First-principles data

ZrHfO4 (space group P21, monoclinic), biaxially strained by -3.6% in the (001) plane by PBE0@PBE -> calculated energy band gap 6.61 eV
TiGe (space group F-43m, cubic) by HSE06 hybrid DFT -> calculated energy band gap 0.64 eV
H (space group Cmmm, orthorhombic), [010]–[100] shear strain: +2.25% by HSE06@PBE -> calculated minimum direct energy gap 10.35 eV [measured: unstrained H2 (P63/mmc): band gap = 14.5 eV (vacuum-ultraviolet absorption)]
Mn2SSe (space group P3m1, trigonal) by DFT (PBE) (remark: not the ground state) -> total magnetic moment per atom 2.47 Bohr magnetons per atom
PbScSe2I (space group I-4m2, tetragonal) by DFT (PBEsol) -> hole effective mass (harmonic mean over directions) 2.277 mₑ
Sn2Si2SO7 (space group Cm) by SevenNet-l3i5 (machine-learned potential) -> E_form -1.75 eV atom⁻¹
Sn2CuAu (space group P3m1, trigonal) by r2SCAN meta-GGA -> a-axis lattice constant 4.256 Å, lattice constant c 15.87 Å, ρ_calc 9.962 g/cm3, mean nearest-neighbour distance 2.664 Å
ScCu2GaO4 (space group P-3m1) by SevenNet-l3i5 (machine-learned potential) -> E_form -1.83 eV atom⁻¹
AlGa6InN8 (space group P-42m, tetragonal), biaxially strained by +1.2% in the (001) plane by DFT (PBE) -> cell volume per atom 12.2 Å3/atom
RbSb2 (space group C2/m, monoclinic) by DFT-LDA -> E_form -0.29 eV atom⁻¹
SnIn2NiO6 (space group P-6m2, hexagonal), biaxially strained by +3.6% in the (0001) plane by LDA+U -> DOS within ~0.2 eV of EF 0.126 states/eV per atom
InN (space group F-43m), +1% uniaxial strain along [111] by GFN1-xTB (tight binding) -> energy difference ΔE with respect to the unstrained lattice 0.496 meV per atom, axial stress under uniaxial loading (tensile positive) 0.931 GPa
demicheleite-(Cl) (BiSCl) by PBE+D3(BJ) -> a-axis lattice constant 7.780 Å, length of lattice vector b 3.987 Å, lattice constant c 9.779 Å, ρ_calc 6.054 g/cm3, mean nearest-neighbour distance 2.730 Å, minimum first-shell distance around S 2.634 Å [measured: a = 7.751, b = 3.995, c = 9.992 Å (diffraction, on the paper's own axes), density = 6.04 g/cm³ (298 K, X-ray)]
SiC (space group Pmma, orthorhombic) by BLYP -> DOS within ~0.2 eV of EF 0.253 states/eV per atom, average band velocity magnitude at EF 7.355 10⁵ m/s
Tl2VO2F (space group C2/m) by PBE+U -> E_form -1.75 eV atom⁻¹
Al2InB3N6 (space group Amm2, orthorhombic) by PBE+D3(BJ) (remark: doubtful) -> hole effective mass (harmonic mean over directions) 1.034 mₑ